{"compound": "rhombohedral HfO6Sn2", "space_group": "#148", "system": "under 2 GPa pressure", "method": "MN15-L", "calculated smallest direct gap [eV]": 3.341}
{"compound": "monoclinic ordered In0.5Ga0.5S0.5Te0.5", "space_group": "#6", "system": "biaxial ε∥ = +2%, (001) plane", "method": "PBEsol", "calculated smallest direct gap [eV]": 1.156}
{"compound": "trigonal MoSeTe", "space_group": "#164", "method": "BEEF-vdW", "volume [Å³/atom]": 24.1}
{"compound": "tetragonal GePtW", "space_group": "#129", "method": "PET-OMat-S (machine-learned potential)", "shear modulus (Hill average) [GPa]": 35.77, "Young's modulus (Hill average) [GPa]": 95.97, "elastic constant C11 [GPa]": 288.6, "elastic constant C12 [GPa]": 68.73, "elastic constant C13 [GPa]": 64.47, "elastic constant C33 [GPa]": 88.00}
{"compound": "monoclinic HNaS", "space_group": "#11", "system": "constrained to the NaHSe lattice", "method": "PET-OMat-S (machine-learned potential)", "remark": "without LO-TO splitting", "highest zone-center phonon frequency [cm-1]": 2570}
{"compound": "Mo2RuAl3", "space_group": "P63/mmc", "method": "MACE-MPA-0 (machine-learned potential)", "volume [Å³/atom]": 14.6}
{"compound": "tetragonal BrLaO4Sb2", "space_group": "#123", "method": "vdW-DF-cx", "remark": "without LO-TO splitting", "highest zone-center phonon frequency [cm-1]": 508}
{"compound": "cubic AlIrRuTi", "space_group": "#216", "method": "PET-OMat-S (machine-learned potential)", "volume [Å³/atom]": 14.2}
{"compound": "rhombohedral AsO8Sr3V", "space_group": "#160", "method": "rev-vdW-DF2", "volume [Å³/atom]": 14.1}
{"compound": "4H-SiC", "space_group": "P63mc", "system": "-3.6% biaxial strain in the (0001) plane", "method": "DD-RSH-CAM", "calculated smallest direct gap [eV]": 4.499, "observed": "unstrained SiC (3C, F-43m): smallest direct gap = 5.8 eV (X5v-X1c critical point transition, assigned with band calculation, reflectivity)"}
{"compound": "tetragonal CoNi2", "space_group": "#139", "method": "HSE06", "remark": "doubtful: it includes the strain energy of another functional's geometry", "formation energy [eV/atom]": -0.08}
{"compound": "tetragonal AcKPbSe4Sn", "space_group": "#119", "method": "TASK", "mean electron effective mass [m_e]": 0.18}
{"compound": "orthorhombic GeO4Sr2", "space_group": "#40", "system": "biaxial ε∥ = -2%, (010) plane", "method": "rigid-ion Morse (force field)", "energy relative to the unstrained cell [meV/atom]": 2.767, "mean in-plane stress, positive in tension [GPa]": -1.303}
{"compound": "L12-ordered CoNi3", "method": "TPSS", "net magnetic moment [μB/atom]": 0.92, "observed": "Co0.25Ni0.75 (alloy, Fm-3m): saturation moment per atom = 0.89 μB"}
{"compound": "In2Ga5As7", "space_group": "R3m", "method": "PBEsol", "elastic constant C44 [GPa]": 32.04, "Poisson's ratio (Hill average)": 0.262, "Vickers hardness (empirical estimate) [GPa]": 5.434, "longitudinal speed of sound in a polycrystal [km/s]": 4.545, "transverse speed of sound in a polycrystal [km/s]": 2.581, "elastic Debye temperature [K]": 295.3}
{"compound": "orthorhombic Ag2Cu2LaLuZn6", "space_group": "#44", "system": "biaxial ε∥ = -1.6%, (010) plane", "method": "HSEsol", "density of states within about 0.4 eV of the Fermi level [states/eV per atom]": 0.364, "energy relative to the unstrained cell [meV/atom]": 4.999, "mean in-plane stress, positive in tension [GPa]": -3.049}
{"compound": "tetragonal Au2Cu2Sn", "space_group": "#107", "method": "r²SCAN", "formation energy [eV/atom]": 0.03}
{"compound": "tetragonal ClCs2KO", "space_group": "#123", "method": "PBEsol", "bulk modulus [GPa]": 19}
{"compound": "L12 Rh3Ti", "system": "-3% axial strain in the [111] direction", "method": "BEEF-vdW", "volume [Å³/atom]": 14.2, "observed": "unstrained Rh3Ti (Pm-3m): volume = 13.96 Å³/atom (diffraction)"}
{"compound": "tetragonal LaO8Si2Ta", "space_group": "#119", "method": "r²SCAN", "remark": "doubtful", "mean lattice thermal conductivity at 300 K [W/(m K)]": 3.871, "lattice thermal conductivity across the c axis at 300 K [W/(m K)]": 3.714, "lattice thermal conductivity along the c axis at 300 K [W/(m K)]": 4.185, "mean lattice thermal conductivity at 300 K with a single isotope of each element [W/(m K)]": 3.875}
{"compound": "orthorhombic O2Sr", "space_group": "#71", "system": "constrained to the CaO2 lattice", "method": "PBEsol", "remark": "without LO-TO splitting", "highest zone-center phonon frequency [cm-1]": 963, "observed": "unstrained O2Sr (I4/mmm): highest zone-centre phonon = 865 cm⁻¹ (powder, Raman)"}
{"compound": "monoclinic AgSe3SrY", "space_group": "#12", "method": "mBEEF", "formation energy [eV/atom]": -1.67}
{"compound": "orthorhombic O3SrZn2", "space_group": "#71", "system": "biaxial ε∥ = -1.5%, (001) plane", "method": "optB86b-vdW", "calculated smallest direct gap [eV]": 2.024}
{"compound": "tetragonal ordered Zn0.2Mg0.8Se0.4Te0.6", "space_group": "#119", "method": "r²SCAN", "mean electron effective mass [m_e]": 0.20}